Computed values

With r2SCAN, we obtain for Mn5Se6 (R-3m) a maximum magnetic moment on an individual atom of 4.32 μB, a magnetic polarization J of 0.15 T, a spin polarization ratio at the Fermi energy (absolute value) of 85 % and a lowest energy among non-FM spin configurations, referenced to FM of -73 meV per magnetic atom.
Calculations on Ruddlesden-Popper Sr2TiO4 (I4/mmm) with r2SCAN yield a r2SCAN electronic dielectric constant of 4.55. Experimentally, Sr2TiO4 (I4/mmm) has an electronic permittivity of 4.5 (powder, infrared reflectivity fit).
With r2SCAN, we obtain for monoclinic Sr2ScRuO6 (C2/m) a ρ_calc of 5.47 g cm⁻³, a ΔE vs. competing phases of -70 meV/atom and an E_coh of 5.87 eV/atom.
With PBE, we obtain for monoclinic Hf4V2O11 (C2/m) a ρ_calc of 7.29 g cm⁻³, a ΔE vs. competing phases of 85 meV/atom and an E_coh of 7.19 eV/atom.